DFT results

Task: estimate the DFT (LDA) result for Sc<sub>3</sub>Ga<sub>4</sub>Si<sub>2</sub> (P-62m, No. 189).
Answer: density of states within about 0.2 eV of the Fermi level 0.404 states/eV per atom

Q: What does DFT-PBEsol give for Ca<sub>2</sub>Pd (I4/mcm, No. 140)?
A: The density of states within about 0.2 eV of the Fermi level is 0.565 states/eV per atom, the shear modulus (Hill average) is 19.48 GPa, the Young's modulus (Hill average) is 50.64 GPa, the elastic constant C11 is 75.43 GPa, the elastic constant C12 is 30.52 GPa and the elastic constant C13 is 26.45 GPa.

Q: What does MS2 give for BeZnGe<sub>2</sub>Bi<sub>4</sub> (I-4, No. 82)?
A: The density of states within about 0.2 eV of the Fermi level is 0.089 states/eV per atom.

Task: estimate the DFT-r2SCAN result for Li<sub>2</sub>Hg<sub>2</sub>PSb (R3m, No. 160) (-0.5% uniaxial strain parallel to [1-100]).
Answer: density of states within about 0.2 eV of the Fermi level 0.064 states/eV per atom, energy relative to the unstrained cell 0.099 meV/atom and uniaxial stress, positive in tension -0.287 GPa

Q: What does DFT-r2SCAN give for AuNiTe<sub>2</sub> (R-3m, No. 166) (at the lattice parameters of AgNiTe<sub>2</sub>)?
A: The density of states within about 0.2 eV of the Fermi level is 0.610 states/eV per atom, the mean Fermi velocity is 6.524 10⁵ m/s, the Drude plasma energy (mean over directions) is 6.279 eV, the Drude plasma energy (in the basal plane) is 6.641 eV, the Drude plasma energy (along c) is 5.485 eV and the resistivity times mean free path, ρλ (mean over directions) is 9.344 10⁻¹⁶ Ω m².

In the lab, unstrained Na (Im-3m) shows a plasma energy of 5.7 eV (Drude fit to optical data) and a plasma energy of 5.7 eV (by fitting optical data).
Task: estimate the rVV10 result for Na (Im-3m) (-0.75% biaxial strain in the (111) plane).
Answer: density of states within about 0.2 eV of the Fermi level 0.440 states/eV per atom, mean Fermi velocity 10.93 10⁵ m/s, Drude plasma energy (mean over directions) 6.207 eV, Drude plasma energy (in the basal plane) 6.208 eV, Drude plasma energy (along c) 6.204 eV and resistivity times mean free path, ρλ (mean over directions) 13.46 10⁻¹⁶ Ω m²

Task: estimate the HISS+SOC result for Au<sub>5</sub>Si (P-62m, No. 189).
Answer: density of states within about 0.2 eV of the Fermi level 0.265 states/eV per atom

Task: estimate the DFT-HSE06 result for Sn<sub>2</sub>GeSiAs<sub>4</sub> (I-42m, No. 121).
Answer: density of states within about 0.2 eV of the Fermi level 0.313 states/eV per atom

Q: What does PBEsol+D3(BJ) give for CdGeSeTe (P3m1)?
A: The density of states within about 0.2 eV of the Fermi level is 0.339 states/eV per atom.

Task: estimate the OFR2 result for PtNi<sub>2</sub>Co<sub>3</sub> (P4/mmm, No. 123).
Answer: density of states within about 0.2 eV of the Fermi level 1.003 states/eV per atom, spin polarisation near the Fermi level -68.83 % and largest spin moment on one atom 1.804 μB

Q: What does TPSS give for CoIrAg (I4mm, No. 107)?
A: The density of states within about 0.2 eV of the Fermi level is 1.048 states/eV per atom, the mean Fermi velocity is 3.052 10⁵ m/s, the spin polarisation near the Fermi level is -12.33 % and the largest spin moment on one atom is 1.714 μB.

Q: What does DFT-r2SCAN give for Nb<sub>3</sub>Ru<sub>2</sub>Mo<sub>2</sub> (R-3m, No. 166)?
A: The density of states within about 0.2 eV of the Fermi level is 0.894 states/eV per atom.